Computed values

Crystal & Symmetry & System & experiment & Functional & Result \\
\hline
CdMg$_{3}$O$_{4}$ & Pm-3m, #221 & - & - & PBEsol & lattice constant a 4.398 Å; crystallographic density D$_{x}$ 4.867 g/cm^3; mean nearest-neighbour distance 2.199 Å \\
AlInP$_{2}$ & R3m, #160 & +1.2% uniaxial deformation along [11-20] & - & r²SCAN & lattice constant a 4.021 Å; unit cell dimension c 39.44 Å; crystallographic density D$_{x}$ 3.648 g/cm^3; mean nearest-neighbour distance 2.428 Å; shortest center-to-vertex distance in the Al coordination polyhedron 2.357 Å; longest Al bond length in the first coordination shell 2.444 Å \\
CaV2O6 & C2/m & +0.5% uniaxial strain along [001] & CaV2O6 (C2/m): a = 10.063, b = 3.674, c = 7.04 Å (powder, synchrotron X-ray diffraction, on the paper's own axes) & PBEsol & lattice constant a 10.32 Å; cell parameter along the b axis 3.626 Å; unit cell dimension c 7.196 Å; crystallographic density D$_{x}$ 3.003 g/cm^3; mean nearest-neighbour distance 1.775 Å; shortest center-to-vertex distance in the O coordination polyhedron 1.623 Å \\
CsAg2Fe2F7 & I4/mmm & - & - & PBE+U & lattice constant a 4.304 Å; unit cell dimension c 20.35 Å \\
MgZnO2 & P-4m2 & at 5 GPa & - & PBEsol & lattice constant a 3.222 Å; unit cell dimension c 4.408 Å; crystallographic density D$_{x}$ 4.416 g/cm^3; mean nearest-neighbour distance 1.948 Å; shortest center-to-vertex distance in the O coordination polyhedron 1.944 Å; longest O bond length in the first coordination shell 1.960 Å \\
Na4VCr3O8 & C2/m & - & - & PBE+U & lattice constant a 10.49 Å; cell parameter along the b axis 6.120 Å; unit cell dimension c 6.423 Å; conventional-cell β 122.9 degrees \\
Ge$_{3}$HfO$_{8}$ & Immm, #71 & +1.5% uniaxial deformation along [010] & - & PBEsol & lattice constant a 5.926 Å; cell parameter along the b axis 6.440 Å; unit cell dimension c 6.494 Å; crystallographic density D$_{x}$ 7.027 g/cm^3; mean nearest-neighbour distance 1.911 Å; shortest center-to-vertex distance in the O coordination polyhedron 1.889 Å \\
Fe$_{2}$S$_{3}$ & R-3c, #167 & -1.5% uniaxial deformation along [0001] & unstrained Fe2S3 (phase not stated): density = 4.3 g/cm³ (given as specific gravity) & PBEsol & lattice constant a 5.785 Å; unit cell dimension c 13.51 Å; crystallographic density D$_{x}$ 5.291 g/cm^3; mean nearest-neighbour distance 2.208 Å; shortest center-to-vertex distance in the S coordination polyhedron 2.208 Å; longest S bond length in the first coordination shell 2.231 Å \\
CuRu$_{4}$Ta$_{2}$Ti$_{3}$ & P4mm, #99 & (001) biaxial strain, ε = -0.8% & - & PBEsol & lattice constant a 3.031 Å; unit cell dimension c 15.73 Å; crystallographic density D$_{x}$ 11.18 g/cm^3; mean nearest-neighbour distance 2.636 Å; shortest center-to-vertex distance in the Ru coordination polyhedron 2.610 Å; longest Ru bond length in the first coordination shell 3.469 Å \\
ReMoTe$_{4}$ & P-6m2, #187 & at 6 gigapascals & - & rev-vdW-DF2 & lattice constant a 3.453 Å; unit cell dimension c 13.21 Å; crystallographic density D$_{x}$ 9.651 g/cm^3; mean nearest-neighbour distance 2.703 Å; shortest center-to-vertex distance in the Mo coordination polyhedron 2.709 Å; longest Mo bond length in the first coordination shell 2.709 Å \\
TaBiCa$_{2}$O$_{6}$ & I4/m, #87 & - & - & PBE & lattice constant a 5.839 Å; unit cell dimension c 8.482 Å; crystallographic density D$_{x}$ 6.502 g/cm^3; mean nearest-neighbour distance 2.128 Å \\
SnGeO$_{4}$ & Cmmm, #65 & - & - & PBEsol & lattice constant a 6.450 Å; cell parameter along the b axis 6.562 Å; unit cell dimension c 3.060 Å; crystallographic density D$_{x}$ 6.547 g/cm^3; mean nearest-neighbour distance 1.929 Å; shortest center-to-vertex distance in the Ge coordination polyhedron 1.883 Å \\